DFT results

Task: estimate the r2SCAN+U result for triclinic Lu₂₄Cu₇TiO₄₈ (space group No. 1).
Answer: atomic volume 12.2 Å3/atom

Task: estimate the r2SCAN+rVV10 result for monoclinic BaY₂F₈ (space group No. 12).
Answer: atomic volume 13.8 Å3/atom

Task: estimate the DFT (r2SCAN) result for orthorhombic Y₃Rh (space group No. 62) (spin-unpolarized).
Answer: atomic volume 27.2 Å3/atom

Task: estimate the DFT (r2SCAN) result for Mg7NbO6(O2)5 (space group R3).
Answer: atomic volume 10.0 Å3/atom

Q: What does DFT (r2SCAN) give for orthorhombic ErWB₄ (space group No. 55)?
A: The atomic volume is 10.4 Å3/atom.

Q: What does r2SCAN+rVV10 give for trigonal GaGeS (space group No. 164)?
A: The atomic volume is 22.1 Å3/atom.

Q: What does DFT (r2SCAN) give for olivine-type Ca₂SiSe₄?
A: The atomic volume is 28.3 Å3/atom.

Q: What does DFT (r2SCAN) give for rhombohedral RbHoO₂ (space group No. 166)?
A: The atomic volume is 16.8 Å3/atom.
As measured, it has a volume of 16.76 Å³/atom (diffraction).